DFT results

The (11-20) surface plane of InAlBP<sub>3</sub> in P3m1 (3.7 Å thick) was studied in rMS-RPBEl (remark: doubtful: it includes the strain energy of another functional's geometry), where its surface energy equals 0.23 J/m².

Ca<sub>2</sub>Mn<sub>3</sub>ReO<sub>16</sub> in Cm was studied in r2SCAN+D3(BJ), where its formation energy equals -1.78 eV per atom.

Within HSE06, neutral Rh on the Ga site (8-fold site) in YRh<sub>4</sub>CuGa<sub>2</sub> in P4/mmm (supercell size: 32 atoms, reference: pure elements) (remark: doubtful: it includes the strain energy of another functional's geometry) is found to have a formation energy of 4.03 eV.

Within PBEsol, a neutral La-site vacancy (site 1 of 7) in La<sub>7</sub>RuPt<sub>4</sub> in Cm (supercell size: 36 atoms, reference: pure elements) is found to have a formation energy of 2.31 eV.

Within SCAN+rVV10, a (10-11) slab of MgSnP (ca. 8 Å thick, in the ordered crystal's own setting, outermost Sn sites occupied by Ge) is found to have a theoretical band gap of 0.00 eV.

A neutral As-site vacancy (site 2 of 6) in Ga<sub>4</sub>PAs<sub>3</sub> in P3m1 (supercell size: 48 atoms) was studied in HSE06, where its theoretical widest gap near the Fermi level equals 0.345 eV and its theoretical gap between filled and empty levels equals 0.000 eV. When Ga4PAs3 (alloy, F-43m) is measured, the band gap is 1.72 eV (film, photoluminescence).

The (0001) surface of ZrTi2Ni9 in R-3m (18.7 Å film) was studied in HSE06, where its work function equals 4.84 eV.

A neutral La vacancy (next to 3 Pd) in La8PtPd5 in I-4 (28-atom cell, from the pure elements) was studied in optB88-vdW (remark: doubtful: it includes the strain energy of another functional's geometry), where its formation energy equals 1.54 eV.